DFT results

Calculations on AsSbOS2 in P4/nmm with rVV10 yield a DOS near E<sub>F</sub> (about ±0.2 eV) of 0.043 states/eV per atom.

With r2SCAN meta-GGA, we obtain for Gd3Rb2TlS6 in C2/m a V/N of 28 Å3/atom.

Calculations on Ga<sub>3</sub>PAsSb in C222<sub>1</sub>, no. 20 with DFT (PBEsol) yield a longitudinal wave velocity of the polycrystalline aggregate of 4.861 km/s, an isotropic aggregate V<sub>S</sub> of 2.833 km/s and a Debye characteristic temperature from elastic data of 326.7 K.

Calculations on Cs<sub>2</sub>S<sub>2</sub>O<sub>5</sub> in P1, no. 1 with DFT-LDA (remark: doubtful) yield an electron effective mass of 2.39 m_0.

Calculations on Cu2Sb-type MnAlGe in P4/nmm (-2% uniaxial strain along [001]) with PBEsol+SOC yield a DOS near E<sub>F</sub> (about ±0.2 eV) of 0.532 states/eV per atom, a highest spin moment of any atom of 2.027 μB and a maximum absolute m<sub>orb</sub> over all atomic sites of 0.023 μB. Measurements on unstrained MnAlGe (P4/nmm) find an ordered moment of 1.4 μB (powder, for Mn, neutron diffraction).

With HSE06+D3(BJ), we obtain for Cu<sub>2</sub>Si<sub>2</sub>S<sub>3</sub>O<sub>3</sub> in Pmm2, no. 25 (remark: doubtful) a formation enthalpy of -1.1 eV/atom.

With DFT (PBEsol), we obtain for monoclinic V<sub>6</sub>C<sub>5</sub> in C2/m, no. 12 a V/N of 9 Å3/atom. Experiment gives V6C5 (P3112) a volume of 9.79 Å³/atom (diffraction).

With r2SCAN meta-GGA, we obtain for VW<sub>2</sub> in P-3m1, no. 164 a resistivity–mean free path product in the basal plane of 9.497 10⁻¹⁶ Ω m² and a ρλ along the c-axis of 8.404 10⁻¹⁶ Ω m².

Calculations on Al<sub>7</sub>N<sub>2</sub>P<sub>4</sub>As in R3m, no. 160 (constrained to the Ga<sub>7</sub>N<sub>2</sub>P<sub>4</sub>As lattice) with PET-OMat-S (machine-learned potential) yield a minimum optical phonon frequency ω<sub>min</sub> at the Γ point (imaginary modes negative) of 50.13 cm^-1.

With Stillinger-Weber (force field), we obtain for ZnHgTe2 in P3m1 (+3% biaxial strain in the (11-20) plane) a ΔE vs. the undeformed cell of 12.21 meV per atom and a direction-averaged in-plane stress σ<sub>ip</sub> (positive for tension) of 2.027 GPa.

With DFT (PBEsol), we obtain for ZrFeRhGa in F-43m (at 3 GPa) (remark: without LO-TO splitting) a highest Γ-point phonon frequency of 234 cm^-1.

With HSE06 hybrid DFT, we obtain for Rh2Co3Ni in C2/m (+1% uniaxial strain along [001]) a V/N of 13 Å3/atom.

Calculations on AgCuBr6 in R-3 with r2SCAN meta-GGA yield a V/N of 27 Å3/atom.

With r2SCAN+SOC, we obtain for SrPtP in P-6m2, no. 187 a formation enthalpy of -1.2 eV/atom.

With HSE06+D3(BJ), we obtain for BiInSb2S6 in R3m a V/N of 23 Å3/atom.

Calculations on GaIn3Sb3As in Pmm2 with DFT (PBEsol) (remark: without LO-TO splitting) yield a highest Γ-point phonon frequency of 214 cm^-1.

Calculations on Ti<sub>3</sub>O in R-3c, no. 167 (constrained to the Zr<sub>3</sub>O lattice) with HISS yield a DOS near E<sub>F</sub> (about ±0.2 eV) of 0.406 states/eV per atom.

Calculations on CrNb<sub>2</sub>CN<sub>2</sub> in Immm, no. 71 (-3% (010) biaxial strain) with DFT (PBEsol) yield a net magnetization of 0.0 μB per atom.

Calculations on In4AlPSb4 in R3m with AM05 yield a DOS near E<sub>F</sub> (about ±0.2 eV) of 0.046 states/eV per atom.

Calculations on LiCuAl<sub>2</sub>Te<sub>4</sub> in I-4, no. 82 with PET-MAD-S 1.6 (machine-learned potential) yield a minimum optical phonon frequency ω<sub>min</sub> at the Γ point (imaginary modes negative) of 55.01 cm^-1.

With r2SCAN meta-GGA, we obtain for Na<sub>3</sub>H<sub>2</sub>F in P-3m1, no. 164 an electron effective mass of 0.53 m_0.

With r2SCAN meta-GGA, we obtain for RbClF in I4/mmm, no. 139 a theoretical density of 3.132 g/cm3, an average nearest-neighbour interatomic distance of 2.420 Å, a length of lattice vector a of 3.981 Å, a c of 18.72 Å and an average distance from the Rb site to its 5 nearest neighbors of 2.817 Å.

With HSE12s, we obtain for Ti3Pd5 in P4/mmm (-1.6% biaxial strain in the (110) plane) a computed band-gap energy of 0.0 eV.

With MACE-MPA-0 (machine-learned potential), we obtain for Sr<sub>2</sub>SeH<sub>2</sub> in P-3m1, no. 164 a formation enthalpy of -1.2 eV/atom.